First-principles data

We ran PBE on cubic SrFeO3 and found that its DOS within ~0.2 eV of EF is 0.227 states/eV per atom, its spin polarization near EF is -29.37 % and its maximum local spin moment is 2.734 Bohr magnetons. Measurements on SrFeO3 (Pm-3m) find an ordered moment of 2.96 μB (cubic perovskite, single crystal, for Fe, 2 K, single-crystal neutron diffraction).